DFT results

According to DFT-r2SCAN, Ca3Pd7As4(20-1) (space group C2/m, no. 12) has an E_surf of 0.87 J m-2.
According to r2SCANh, MgCrF6 (space group R-3, no. 148) (species: F2, start: crystal) has an energy required to liberate one F2 molecule of 2.21 eV per molecule and a mass of F2 liberated in step 1 per unit mass of starting material of 10 %.
According to DFT-r2SCAN, ZrTi2Al5 (space group I4/mmm, no. 139) has a rigidity modulus of 85 GPa and a Young modulus of 205 GPa.
According to DFT-r2SCAN, Nb2B3(131) (space group Cmcm, no. 63) has an E_surf of 2.56 J m-2.
According to DFT-HSE06, RbBaBr3 (space group R3c, no. 161) has a theoretical Eg^dir of 5.69 eV and a bandgap calculated with spin–orbit coupling (SOC) of 5.54 eV.
According to DFT-PBEsol, SrPdSb (space group Pnma) has an enthalpy of formation of -0.92 eV per atom.
According to DFT-r2SCAN, ScTe (space group P63/mmc, no. 194) has a cell volume per atom of 25.4 Å^3/atom. Experiment gives it a volume of 24.71 Å³/atom (293 K, diffraction).
According to DFT-r2SCAN, Mn2Be3B2 (space group Cmmm, no. 65) has an enthalpy of formation of -0.18 eV per atom.
According to DFT-r2SCAN, CaCN2 (space group R-3m, no. 166) has a cell volume per atom of 14.5 Å^3/atom. Measurements on it find a volume of 14.54 Å³/atom (diffraction).
At the DFT-r2SCAN level, LiCaSb (space group F-43m) shows an enthalpy of formation of -1.00 eV per atom.
According to DFT-HSE06, Ba3Ca2Si2N6 (space group C2/c, no. 15) has a theoretical Eg^dir of 2.81 eV.
According to derived from r2SCAN and from the RPA on formation and cohesion (on r2SCAN's orbitals), antiperovskite Sc3InN (space group Pm-3m, no. 221) has a discrepancy in energy of formation between the random-phase approximation and the exchange-correlation functional of 0.111 eV per atom.
At the DFT-r2SCAN level, Fe5Ni7 (space group P4/mmm) shows a mass per unit volume of 8.64 g cm⁻³, an energy relative to competing phases of 2 meV/atom, an E_coh of 4.77 eV per atom and a density of states at the Fermi level of 0.53 per eV per atom.
According to DFT-r2SCAN, EuNiIn4 (space group Cmcm, no. 63) has a maximum on-site magnetic moment of 6.85 μ_B, a magnetisation μ0M of 0.00 T, an absolute spin polarisation at the Fermi level of 0.00 % and an energy of the lowest non-ferromagnetic order relative to the ferromagnetic state of -15 meV per magnetic atom.
At the DFT-r2SCAN level, the (001) surface of ZrSnTe4 (space group P2/m) shows an E_vac − EF of 5.52 eV.
At the DFT-r2SCAN level, LaCo2Ga (space group Pmma, no. 51) (remark: the magnetic order is undecided) shows a maximum on-site magnetic moment of 1.77 μ_B, a magnetisation μ0M of 0.00 T, an absolute spin polarisation at the Fermi level of 0.00 % and an energy of the lowest non-ferromagnetic order relative to the ferromagnetic state of -1 meV per magnetic atom.